HfSiTe (P4/nmm) by r2SCAN, for the best-conducting or the mean polarisation => energy of the lowest plasmon for the best-conducting or the mean polarisation 18.60 eV
LiNbO3-type ZnTiO3 by r2SCANh => calculated band gap 4.24 eV [expt.: ZnTiO3 (R-3): band gap 3.1 eV]
GaAsP2O8 (C2) by G₀W₀@r2SCAN (with r2SCAN's spin-orbit coupling added) => calculated least direct gap by G0W0 with spin-orbit coupling 7.62 eV, calculated excess of the least direct gap over the band gap by G0W0 with spin-orbit coupling 0.41 eV
Na2TlBi (Fm-3m) by r2SCAN, of the electrons alone => birefringence 0.000, refractive index 6.453
CaPdP (P6_3/mmc), wavelength: 620, thickness: 10 by r2SCAN, from the optical spectrum => plasma energy of the free electrons 5.20 eV
ordered TeI0.5Cl0.5 (C2/m) by a calculation of effective masses (r2SCAN on HSE06+D3's structure, without spin-orbit coupling) => mean hole mass 0.84 mₑ, density-of-states mass of the electrons 0.51 mₑ, electron mass in the lightest direction 0.15 mₑ, electron mass in the heaviest direction 2.82 mₑ, electrons' distance to the next band at their edge 0.38 eV, density-of-states mass of the holes 1.98 mₑ
LiTe2 (I4/mmm) by r2SCAN+rVV10 => volume 28.2 Å³/atom
CsBr2Cl (P4/mmm) by r2SCAN+rVV10 => density 2.96 g/cm³, energy above competing phases 100 meV/atom, cohesive energy 2.39 eV/atom
CeCo6Ni6B6 (R-3m) by PBEsol, quasi-harmonic to first order => mean linear thermal expansion at 300 K by PBEsol 7.7 10⁻⁶/K, mean linear thermal expansion from 300 to 1000 K by PBEsol 9.2 10⁻⁶/K, mean Grüneisen parameter at 300 K by PBEsol 1.52, thermal pressure coefficient at 300 K by PBEsol 5.38 MPa/K
CsAc2CuSeS3 (Cmcm) by r²SCAN => volume 30.2 Å³/atom
Li3VO4 (P63mc) by HSE => calculated band gap 5.78 eV [expt.: Li3VO4 (Pmn21): optical gap 3.87 eV (single crystal, UV-visible transmission edge)]
Th3N4 (R-3m) by HSE => volume 16.8 Å³/atom [expt.: volume 16.96 Å³/atom (diffraction)]
V3IrBe4 (Im-3m) by r²SCAN => density 7.28 g/cm³, cohesive energy 4.63 eV/atom, states at Fermi level 0.688 per eV per atom
NaCu2VO4 (I-42m) by r²SCAN => formation energy -1.69 eV/atom
CsAlSi2O6 (C222_1) by r²SCAN => calculated least direct gap 5.58 eV
YF3 (Pm-3m) by r²SCAN => formation energy -4.38 eV/atom [expt.: YF3 (orthorhombic, Pnma): formation enthalpy -410.7 kcal/mol (298 K)]
WMoB4 (P-6m2) by r²SCAN => magnetic moment 0.00 μB/atom
NaB2 (P6/mmm) by r²SCAN => magnetic moment 0.00 μB/atom
Li2BiCuCl6 (R3) by HSE => calculated band gap 3.61 eV
Lu3ScPd4 (Im-3m), wavelength: 633, thickness: 10 by GGA-PBEsol => chroma C* 21, share of sunlight that a flat surface absorbs 37 %, transmittance of daylight through a film 10 nm thick 53 %, width of the hyperbolic range of photon energy 0.00 eV, contrast of the reflectance between polarisations at 633 nm 0 points, mean absorption of a small sphere in water from 400 to 700 nm 32.0 μm² per μm³
ordered Mg0.5Hg0.5Se (P-4m2) by r²SCAN => electronic permittivity by r2SCAN 6.72
CsCuMgS2 (I-4m2) by r²SCAN (remark: without LO-TO splitting) => highest zone-center phonon 353 cm-1
GaAl2AsS3 (Cm) by r2SCAN+rVV10 => magnetic moment 0.00 μB/atom
gamma-GaSe (R3m) by r2SCAN+D4 => mean electron mass within the layers 0.20 mₑ